First-principles data

With DFT (PBE), we obtain for rock salt lanthanum nitride an average volume per atom of 18.9 Å³/atom. In the lab, LaN (Fm-3m) shows a volume of 18.50 Å³/atom (diffraction).
With DFT (PBE), we obtain for PdPBr (space group P212121) (-1% biaxial strain in the (100) plane) a d_max from Pd to its first coordination shell of 2.631 Å and a lattice strain Δd/d_0 of the (100) planes of 0.621 %.
With PET-OMat-S (machine-learned potential), we obtain for Nb3ZrHfN5 (space group Imm2) (remark: without LO-TO splitting) a highest Γ-point phonon frequency of 565 cm⁻¹.
With DFT (PBE), we obtain for lanthanum lutetium oxide (LaLuO3) (space group P3m1) (+1.6% [0001] uniaxial strain) a lowest ω_opt(Γ) (< 0 if imaginary) of 91.51 cm⁻¹ and an average high-frequency dielectric constant of 4.476.
With PET-MAD-S 1.6 (machine-learned potential), we obtain for Al4Ga3PAs6 (space group Cm) a lowest ω_opt(Γ) (< 0 if imaginary) of 69.61 cm⁻¹.
With DFT (PBE), we obtain for barium manganate(V) (Ba3Mn2O8) (space group R-3m) a computed electronic band gap of 1.22 eV.
With DFT (r2SCAN), we obtain for Al2CoTi (space group Fm-3m) (remark: doubtful: the cell is unstable against strain in DFT) an elastic stiffness c11 of 50.54 GPa, an elastic stiffness c12 of 178.7 GPa and an elastic stiffness c44 of 2.73 GPa.
With PBEsol+D3(BJ), we obtain for gamma-triphosphorus pentanitride an average volume per atom of 9.1 Å³/atom. In experiments on it, the volume is 9.25 Å³/atom (diffraction).
With DFT (r2SCAN), we obtain for SnZrBa2O6 (space group P4/mmm) (at 8 GPa) an a of 4.119 Å, a unit cell dimension c of 8.181 Å, a density of 6.945 g/cm³, a mean NN distance of 2.213 Å and a ⟨d⟩ from the Ba site to its 12 NNs of 2.906 Å.
With PBE+D3, we obtain for AlTlMg2Cl8 (space group Cmmm) a computed electronic band gap of 3.22 eV.
Calculations on Ti3HfSi4 (space group Pm) ([100]–[010] shear strain: +0.75%) with MACE-MPA-0 (machine-learned potential) yield a strain energy of 0.383 meV atom⁻¹ and a shear stress of 1.066 GPa.
Calculations on β-ZnPd (space group P4/mmm) (+0.8% [001] uniaxial strain) with rVV10 yield an average volume per atom of 14.8 Å³/atom. Experimentally, unstrained ZnPd (P4/mmm) has a volume of 14.06 Å³/atom (diffraction).
With DFT (PBEsol), we obtain for AlIn3P4 (space group Pm) (lattice parameters set to In3AlAs4 values) a directional harmonic mean hole mass ⟨1/m_h*⟩⁻¹ of 0.127 m0.
With DFT (PBEsol), we obtain for a sheet of TiHfSe4 (lattice parameters set to HfZrSe4 values) an ionization potential of 5.47 eV.
Calculations on Cu13Fe4Si4 (space group F-43m) with DFT (PBE) yield a max. atomic spin moment m_s of 1.560 μ_B.
Calculations on SnHfO4 (space group P21/m) (P21/m configuration, 60% heteroatomic pairs) with DFT (LDA) yield a density of 8.902 g/cm³, a mean NN distance of 2.027 Å, an a of 5.935 Å, a lattice parameter b of 3.409 Å, a unit cell dimension c of 7.113 Å and a β (conventional cell) of 110.5 degrees.